Simulation summary

Crystal; Space group; Case; Functional; Average volume per atom [A^3/atom]; observed
O1 S1 Zn2; I4̄2d; -; r²SCAN; 15.3; -
Tl2SnHg2Te4; C2/m; -; HISS+SOC; 33.3; -
Cd1 Mg2 S1 Te2; C222; -; GGA-PBEsol; 26.4; -
NbNi3; Pm-3m; -; optPBE-vdW; 12.6; NbNi3 (Pmmn): volume 12.44 Å³/atom (diffraction)
Rh2MgIn; P4/mmm; -; GGA-PBEsol; 15.4; -
F2 O3 Te2; P1̄; ε_biax = +1% in the (001) plane; r²SCAN+D3(BJ); 14.6; -
Mg1 Pb2 S2 Se1; I4/mmm; -; r²SCAN; 24.9; -
Ga2AlPAs2; I-4m2; -0.8% biaxial strain in the (001) plane; BEEF-vdW; 22.7; -
ZrPt7; Fm-3m; -; GGA-PBEsol; 15.5; -
NbVAu2; P4/mmm; -; PET-OMat-S (machine-learned potential); 16.7; -
fluorite-type barium bromide; -; -; DFT-LDA; 35.3; BaBr2 (Pnma): volume 33.90 Å³/atom (diffraction)
Al4 Ga3 P7; R3m; -; PET-MAD-S 1.6+D3(BJ) (machine-learned potential); 20.1; -